First-principles data

At the LDA level, TiGa7 (Fm-3m) (under biaxial strain of -1% in the (001) plane) shows a calculated bandgap energy of 0.00 eV.

According to PBEsol, Sc4PtPd2Zn (R-3m) has a calculated bandgap energy of 0.00 eV.

At the r2SCAN level, MoAu3Te4 (P-43m) (in the unit cell of MoCu3Te4) shows a calculated bandgap energy of 0.00 eV.

According to PBEsol+DMFT, Ti3Cu4 (I4/mmm) (+1.2% biaxial strain in the (001) plane) has a calculated bandgap energy of 0.00 eV.

At the HSE06+D3 level, C4H10N2O4 (P2_12_12_1) ((001) biaxial strain, ε∥ = -1.5%, ε⊥ = 0) shows a calculated bandgap energy of 6.62 eV. When unstrained C4H10N2O4 (P212121) is measured, the optical gap is 5.1 eV (single crystal, UV-vis absorbance and diffuse reflectance edge).

At the HSEsol level, NiAlCl6 (C2/m) (under biaxial strain of +4.5% in the (100) plane) shows a calculated bandgap energy of 0.83 eV.

According to r2SCAN+D3(BJ), TiMoReS6 (Cm) (ε_[100] = +2.4%, uniaxial) has a calculated bandgap energy of 0.00 eV.

At the AM05 level, In6N4PAs (P3m1) (under 6 GPa) shows a calculated bandgap energy of 0.00 eV.

At the HSE06 level, Cs2Rb2TeSe (Aem2) shows a calculated bandgap energy of 2.64 eV.

According to LDA, Cs2Te3 (Cmc2_1) (+2% [100] uniaxial strain, lateral dimensions fixed) has a calculated bandgap energy of 0.47 eV.

At the HSE06 level, MoB (I41/amd) (at 4 GPa) shows a calculated bandgap energy of 0.00 eV. When MoB (α, I41/amd) at ambient pressure is measured, the band gap is 0 eV (metallic, no gap).

At the r2SCAN level, Cd2HgS2Te (Cm) (under 2 GPa) shows a calculated bandgap energy of 0.52 eV.

According to vdW-DF-C09, Al5B2P2As5 (R3m) has a calculated bandgap energy of 0.46 eV.

At the r2SCAN+rVV10 level, Ni2Co4Al3 (P-3m1) shows a calculated bandgap energy of 0.00 eV.

According to HSE12s, L12 trinickel aluminide has a calculated bandgap energy of 0.00 eV. Measurements on it find a band gap of 0 eV (Cu3Au type, a metal, no gap).

At the vdW-DF-C09 level, β-vanadium(V) oxide (under biaxial strain of +1% in the (001) plane) shows a calculated bandgap energy of 1.38 eV. Measurements on unstrained V2O5 (Pmmn) find a band gap of 2.1 eV.